Q: What does r²SCAN give for SnHg2Zn2Se5 in R3m?
A: The volume is 28 Å³/atom.

Q: What does r²SCAN give for TaNbO5 in Immm?
A: The volume is 14 Å³/atom.

Q: What does SevenNet-0 (machine-learned potential) give for La6In2AlGe in F222?
A: The volume is 31 Å³/atom.

Task: estimate the PET-OMat-S (machine-learned potential) result for V2GaS4 in I41/amd (-2% uniaxial strain along [110]).
Answer: volume 18 Å³/atom

Task: estimate the r²SCAN result for C15 ZrCo2 in Fd-3m.
Answer: volume 13 Å³/atom
Experimentally, it has a volume of 13.89 Å³/atom (diffraction).

Task: estimate the HSE06+D3 result for In4Ga2Te3Se3 in P3m1 (+1.2% biaxial strain in the (0001) plane).
Answer: volume 32 Å³/atom

Q: What does HSEsol give for MnNi7 in Fm-3m (at 8 GPa)?
A: The volume is 10 Å³/atom.

Q: What does MACE-MPA-0 (machine-learned potential) give for VFeIrNi in Pmmm (-0.5% biaxial strain in the (001) plane)?
A: The volume is 12 Å³/atom.

Task: estimate the MACE-MPA-0 (machine-learned potential) result for TlSe-type In0.5Ga0.5Te (+2% uniaxial strain along [100]).
Answer: volume 32 Å³/atom

Q: What does r²SCAN give for AuCu2Mg in I-4m2?
A: The volume is 14 Å³/atom.

Task: estimate the r²SCAN result for ordered Hf2Fe2CuRhAl0.5In1.5 in Fmm2 (-1% biaxial strain in the (001) plane) (remark: doubtful).
Answer: volume 16 Å³/atom

Task: estimate the MACE-MPA-0 (machine-learned potential) result for Y2Ni3TlGe4 in P-4m2.
Answer: volume 18 Å³/atom

Q: What does GGA-PBEsol give for fcc Ta?
A: The volume is 18 Å³/atom.
Experiment gives Ta (P-421m) a volume of 18.44 Å³/atom (295 K, diffraction).

Q: What does GGA-PBEsol give for Zn2In2GaGe in P-1 (P-1 order with 67% unlike pairs)?
A: The volume is 19 Å³/atom.

Task: estimate the PET-OMat-S (machine-learned potential) result for ScTa6Nb2 in P-3m1.
Answer: volume 19 Å³/atom

Q: What does GGA-PBEsol give for ScVTa2O8 in P2 (-3% biaxial strain in the (001) plane)?
A: The volume is 11 Å³/atom.